Simulation summary

## andradite garnet Ca3Fe2Si3O12
AM05 results
Fe spin magnetic moment m_s: 3.82 Bohr magnetons

## β-FeSO4
AM05 results
Fe spin magnetic moment m_s: 3.29 Bohr magnetons
measured: FeSO4 (CrVO4 type, Cmcm): ordered moment = 4.1 μB (for Fe)

## orthorhombic YFeO3
vdW-DF3-opt2 results
Fe spin magnetic moment m_s: 3.48 Bohr magnetons

## orthorhombic TmFeO3
r2SCANh results
remark: 4f moments left out
Fe spin magnetic moment m_s: 3.92 Bohr magnetons

## γ′-Fe4N (space group Pm-3m)
PBE+D3 results
Fe spin magnetic moment m_s: 2.97 Bohr magnetons
measured: ordered moment = 2.01 μB (γ', for Fe, Fe(II) face-centre site, neutron or hyperfine field)

## cubic FeV2O4
revPBE+D3 results
remark: D3 may have made this false
Fe spin magnetic moment m_s: 3.10 Bohr magnetons
V spin magnetic moment m_s: 1.48 Bohr magnetons
measured: ordered moment = 0.85 μB (spinel, for V)

## Fe2Ge3 (space group P-4c2)
r2SCAN results
Fe spin magnetic moment m_s: 1.87 Bohr magnetons

## orthorhombic FeSi2
r2SCAN results
Fe spin magnetic moment m_s: 0.00 Bohr magnetons

## ilmenite FeTiO3 (space group R-3)
PBE+U results
Fe spin magnetic moment m_s: 3.38 Bohr magnetons
measured: ordered moment = 4 μB (ilmenite, for Fe)

## DyFeO3 orthoferrite
PBE results
remark: 4f moments left out
Fe spin magnetic moment m_s: 3.53 Bohr magnetons

## orthorhombic FeTe2
r2SCAN results
Fe spin magnetic moment m_s: 0.00 Bohr magnetons

## CuFeS2 (space group I-42d)
OFR2 results
Fe spin magnetic moment m_s: 3.04 Bohr magnetons
measured: ordered moment = 3.9 μB (chalcopyrite, for Fe)

## tetragonal Fe2B
LAK results
Fe spin magnetic moment m_s: 2.75 Bohr magnetons
measured: ordered moment = 1.9 μB (tetragonal CuAl2-type, for Fe)

## ErFeO3 (space group Pnma)
PBE+D3 results
remark: 4f moments left out
Fe spin magnetic moment m_s: 3.50 Bohr magnetons
measured: ordered moment = 4.6 μB (for Fe, 43 K)

## Fe3Al (space group Fm-3m)
HSE06+D3 results
Fe spin magnetic moment m_s: 3.07 Bohr magnetons
measured: ordered moment = 2.14 μB (D03, for Fe, the other Fe site, not Fe1)

## epsilon-FeSi (space group P213)
HSE06 results
Fe spin magnetic moment m_s: 2.05 Bohr magnetons